DFT results

Compound, Symmetry, Case, experiment, Functional, Remark, Result
trigonal ordered Hf0.5Zr0.5N, P-3m1, -, -, PBEsol, -, average DOS within approximately ±0.2 eV of the Fermi level 0.372 states/eV per atom; mean Fermi velocity ⟨vF⟩ 4.509 10⁵ m/s
rhombohedral In4AuPt, R-3m, -, -, r2SCAN, -, average DOS within approximately ±0.2 eV of the Fermi level 0.322 states/eV per atom
tetragonal Si2CGe, P-4m2, -, -, GFN1-xTB (tight binding), -, average DOS within approximately ±0.2 eV of the Fermi level 0.102 states/eV per atom
C15 Al2Ca, -, -, "Young's modulus = 85.5 GPa (nanoindentation), C11 = 97 GPa", PBEsol+D3(BJ), -, average DOS within approximately ±0.2 eV of the Fermi level 0.458 states/eV per atom; GH 50.37 GPa; Young's modulus E in the Hill approximation 120.1 GPa; second-order elastic constant C11 130.8 GPa; second-order elastic constant C12 32.01 GPa; second-order elastic constant C44 51.04 GPa
tetragonal ZrAlCN, P4/mmm, -0.75% isotropic strain within the (001) plane, -, LDA, -, average DOS within approximately ±0.2 eV of the Fermi level 0.247 states/eV per atom
tetragonal NbRuSr2O6, P4/mmm, -, -, vdW-DF-C09, doubtful, average DOS within approximately ±0.2 eV of the Fermi level 0.285 states/eV per atom; spin polarization ratio near the Fermi energy -2.75 %; maximum atom-resolved spin moment 0.523 Bohr magnetons
trigonal AlB3N3As, P3m1, at p = 2 GPa, -, r2SCAN+D3(BJ), -, average DOS within approximately ±0.2 eV of the Fermi level 0.197 states/eV per atom
rhombohedral SrAg4AsBi, R3m, in the unit cell of SrAg4SbBi, -, WC, -, average DOS within approximately ±0.2 eV of the Fermi level 0.174 states/eV per atom
rhombohedral TaVGe2, R-3m, in the unit cell of VTaSi2, -, PBE, -, average DOS within approximately ±0.2 eV of the Fermi level 0.841 states/eV per atom; mean Fermi velocity ⟨vF⟩ 3.097 10⁵ m/s
orthorhombic GaAlNBi, Pmm2, -, -, PBE, -, average DOS within approximately ±0.2 eV of the Fermi level 0.402 states/eV per atom
tetragonal TeSe3, P4/mmm, +1.6% strain applied along the [001] axis, -, PBEsol, -, "average DOS within approximately ±0.2 eV of the Fermi level 0.514 states/eV per atom; σ (uniaxial, tension positive) 1.578 GPa"
tetragonal NbHfBa2O6, P4/mmm, -, -, AM05, -, average DOS within approximately ±0.2 eV of the Fermi level 0.239 states/eV per atom
rhombohedral FeAu, R-3m, in the unit cell of NiFe, "FeAu (P4/mmm): ordered moment = 2.5 μB (film, for Fe)", LDA, -, average DOS within approximately ±0.2 eV of the Fermi level 0.853 states/eV per atom; mean Fermi velocity ⟨vF⟩ 4.047 10⁵ m/s; spin polarization ratio near the Fermi energy -18.94 %; maximum atom-resolved spin moment 1.903 Bohr magnetons
SnHfZr2Te8, -, "nanosheet, under an in-plane biaxial strain of +0.8%", -, PBEsol, doubtful, average DOS within approximately ±0.2 eV of the Fermi level 0.318 states/eV per atom
cubic PbSi, Fm-3m, -, -, RPBE, -, average DOS within approximately ±0.2 eV of the Fermi level 0.582 states/eV per atom; mean Fermi velocity ⟨vF⟩ 13.40 10⁵ m/s
Ti2TaW3, P3m1, "+1.6% biaxial strain in the (0001) plane, other dimensions held", -, r2SCAN, -, average DOS within approximately ±0.2 eV of the Fermi level 1.001 states/eV per atom; elastic strain energy 12.22 meV per atom; mean in-plane normal stress in the tension-positive convention 7.556 GPa
orthorhombic PtPdTe2, Pmmm, "under uniaxial strain of +3% in the [001] direction, other dimensions fixed", -, SCAN, -, average DOS within approximately ±0.2 eV of the Fermi level 0.222 states/eV per atom; mean Fermi velocity ⟨vF⟩ 4.653 10⁵ m/s
tetragonal NiCuCaP2, I-4m2, -, -, PBEsol, -, average DOS within approximately ±0.2 eV of the Fermi level 0.253 states/eV per atom
Ag3AuCu2Sn2, Amm2, -0.75% biaxial strain in the (001) plane, -, PBEsol, -, average DOS within approximately ±0.2 eV of the Fermi level 0.266 states/eV per atom; mean in-plane normal stress in the tension-positive convention -0.695 GPa
PtHfS2Te2, -, "nanosheet, uniaxial strain of +1% in the sheet plane, transverse to the shortest primitive vector", -, PBEsol, -, average DOS within approximately ±0.2 eV of the Fermi level 0.284 states/eV per atom; elastic strain energy 0.295 meV per atom; uniaxial stress as force per unit width (positive for tension) 0.399 N/m
orthorhombic silicon carbide, Pmma, -, -, PBEsol, -, average DOS within approximately ±0.2 eV of the Fermi level 0.188 states/eV per atom
tetragonal SnInCu, I4mm, -, -, r2SCAN+D3(BJ), -, average DOS within approximately ±0.2 eV of the Fermi level 0.389 states/eV per atom; mean Fermi velocity ⟨vF⟩ 11.50 10⁵ m/s
Mn6SnGeC2, P4/mmm, +2% uniaxial strain along [001], -, PBE, -, average DOS within approximately ±0.2 eV of the Fermi level 0.783 states/eV per atom; spin polarization ratio near the Fermi energy -39.44 %; maximum atom-resolved spin moment 1.645 Bohr magnetons; elastic strain energy 4.689 meV per atom
tetragonal Ru2SrGeO6, P4/mmm, at p = 2 GPa, -, WC, doubtful, average DOS within approximately ±0.2 eV of the Fermi level 0.495 states/eV per atom; maximum atom-resolved spin moment 0.849 Bohr magnetons